triclinic C₁₄H₁₂Ag₂F₆N₄S₄ in #2; rVV10; ΔH_f: -0.37 eV/atom
C8H10O4 in P21; HSE06+D3; unit cell dimension a: 5.320 Å; b: 12.75 Å; c-axis lattice parameter: 6.013 Å; mass density: 1.521 g/cm3; average nearest-neighbour interatomic distance: 1.138 Å; ∠(a, c) of the conventional cell: 114.4 degrees; vs experiment: a = 5.388, b = 12.812, c = 6.044 Å (291 K, X-ray diffraction, on the paper's own axes)
trigonal AlGa₄BP₆ in #156; r2SCAN; m_h* (harmonic average over directions): 0.257 m_0; polycrystalline shear modulus in the Voigt-Reuss-Hill approximation: 60.15 GPa; Hill-averaged Young's modulus: 148.8 GPa; stiffness matrix element C11: 175.2 GPa; stiffness matrix element C12: 55.17 GPa
hexagonal ScBr₂I in #194; TASK; average DOS within approximately ±0.2 eV of the Fermi level: 0.747 states/eV per atom